Q: What does PBEsol give for WN [P6₃mc, No. 186] ((0001)-plane biaxial strain: +1.6%, cell clamped out of plane) (remark: doubtful)?
A: The strain energy E_s is 11.74 meV atom⁻¹.

Q: What does r2SCAN give for BaRu₂Ga₅ [Immm, No. 71]?
A: The B_0 is 52 GPa.

Task: estimate the M06-SX result for Y₄N₂STeSe [P1̄, No. 2] (P1̄-ordered, unlike-pair fraction 60%) (remark: doubtful: it includes the strain energy of another functional's geometry).
Answer: E − E(Cm ordering) 5.762 meV atom⁻¹

Q: What does PBEsol give for FeTlAl [I4mm]?
A: The atomic volume is 16.2 Å³ per atom.

Q: What does SCAN give for ZrTiTa₂N₄ [Pmm2, No. 25]?
A: The theoretical band gap is 0.00 eV.

Task: estimate the PBEsol result for K₂LiAg₃V₂O₈ [P4̄, No. 81] ((001) plane strained biaxially by -1%).
Answer: strain energy E_s 0.405 meV atom⁻¹ and mean biaxial stress (tension positive) -0.450 GPa

Task: estimate the rev-vdW-DF2 result for AsAt3 [R-3].
Answer: elastic constant C13 7.85 GPa, elastic constant C33 22.84 GPa, elastic constant C44 6.85 GPa and VRH Poisson's ratio 0.255

Task: estimate the AM05 result for MgSn₂Bi₂ [R3̄m, No. 166].
Answer: B_0 43 GPa

Q: What does PBEsol give for Ag₃LaGa₂O₆ [C2/m, No. 12]?
A: The average electron effective mass is 0.40 mₑ.

Q: What does MGGAC give for SrGeF [R3̄m, No. 166]?
A: The average electron effective mass is 0.14 mₑ.

As measured, IrO2 (P42/mnm) has a volume of 10.68 Å³/atom (diffraction).
Q: What does PET-MAD-S 1.6 (machine-learned potential) give for pyrite IrO₂?
A: The atomic volume is 9.7 Å³ per atom.

Task: estimate the r2SCAN result for CaC₄O₄ [I4₁/amd, No. 141].
Answer: atomic volume 13.6 Å³ per atom

Task: estimate the LDA result for Ag₃MnF₇ [Cm, No. 8].
Answer: net spin moment 0.27 μ_B/atom

Q: What does LDA give for C18H12N2Se2 [P-1] (at 4 GPa)?
A: The electronic density of states near the Fermi level (within about 0.4 eV) is 0.056 states/eV per atom.

Q: What does PBEsol give for Ba₄Ni [Pm3̄m, No. 221]?
A: The VRH Poisson's ratio is 0.230, the speed of sound (longitudinal, polycrystalline) is 2.533 km/s, the speed of sound (shear waves, polycrystal) is 1.499 km/s and the Debye temperature (elastic) is 137.5 K.

Q: What does r2SCAN give for AlBSb₂ [R3m, No. 160] ((101̄0)-plane biaxial strain: +2.25%, cell clamped out of plane)?
A: The electronic density of states near the Fermi level (within about 0.2 eV) is 0.024 states/eV per atom, the strain energy E_s is 12.73 meV atom⁻¹ and the mean biaxial stress (tension positive) is 3.645 GPa.

Task: estimate the evGW0@r2SCAN result for HfZr₂GeO₈ [I4/mmm, No. 139].
Answer: theoretical band gap 0.92 eV

Task: estimate the r2SCAN result for InAlSe₂ [I4̄2d, No. 122] (0.5 GPa).
Answer: average electron effective mass 0.34 mₑ

Q: What does HSE06 give for Cr₃Pt₅ [P4/mmm, No. 123]?
A: The electronic density of states near the Fermi level (within about 0.2 eV) is 0.548 states/eV per atom, the near-E_F spin polarization is 46.46 % and the maximum site-projected spin moment is 3.522 Bohr magnetons.

Q: What does PBEsol give for TaCo2Al [Fm-3m] (+2% biaxial strain in the (110) plane)?
A: The μ_orb of the most magnetic element is 0.055 Bohr magnetons and the mean biaxial stress (tension positive) is 7.492 GPa.

Q: What does r2SCAN+D4 give for an atomically thin sheet of CuCl₂ (uniaxial ΔL/L_0 = +2.4% along the in-plane direction orthogonal to a shortest lattice vector)?
A: The net spin moment is 0.33 μ_B/atom.

Task: estimate the PBEsol result for LaAlWO₆ [P312, No. 149].
Answer: atomic volume 12.7 Å³ per atom

Task: estimate the r2SCAN result for Ti₃Si₄C₇ [R3m, No. 160] ((0001) plane strained biaxially by +2.4%).
Answer: direction-averaged hole mass m_h (harmonic mean) 2.830 mₑ, strain energy E_s 17.29 meV atom⁻¹ and mean biaxial stress (tension positive) 9.742 GPa

Q: What does TASK give for CTe₂ [Pbcn, No. 60] ((001) plane strained biaxially by -2.4%)?
A: The theoretical direct gap E_g,dir is 1.414 eV.

Task: estimate the HSE06 result for RuRhNi₂Cu₈ [I4/mmm, No. 139] (remark: doubtful).
Answer: near-E_F spin polarization -26.23 %

Task: estimate the vdW-DF-cx result for Rb₄RuO₄ [C2/m, No. 12].
Answer: net spin moment 0.22 μ_B/atom

Task: estimate the r2SCAN result for PbSn2Se3 [Immm] (+2.25% biaxial strain in the (001) plane, other dimensions held).
Answer: strain energy E_s 9.869 meV atom⁻¹ and mean biaxial stress (tension positive) 2.401 GPa

Q: What does PBEsol give for Nb10Ga7 [P-31m]?
A: The elastic constant C33 is 311.5 GPa, the elastic constant C44 is 81.06 GPa, the VRH Poisson's ratio is 0.270, the speed of sound (longitudinal, polycrystalline) is 5.983 km/s, the speed of sound (shear waves, polycrystal) is 3.358 km/s and the Debye temperature (elastic) is 437.0 K.

Task: estimate the HSE06+D3 result for C₅FeO₅ [C2/c, No. 15].
Answer: average electron effective mass 4.10 mₑ

Task: estimate the PBEsol result for Ir₂Pt₇ [P3̄1m, No. 162].
Answer: density 21.80 g/cm3, mean nearest-neighbor separation 2.738 Å, a 4.779 Å, c-axis lattice parameter 6.738 Å and avg. NN distance at the Ir site (12 neighbors) 2.748 Å

Task: estimate the r2SCAN+rVV10 result for Hf₄InBi [Cmmm, No. 65].
Answer: theoretical band gap 0.00 eV

Task: estimate the HSE06 result for ZrAg₃ [Pm3̄m, No. 221].
Answer: theoretical band gap 0.00 eV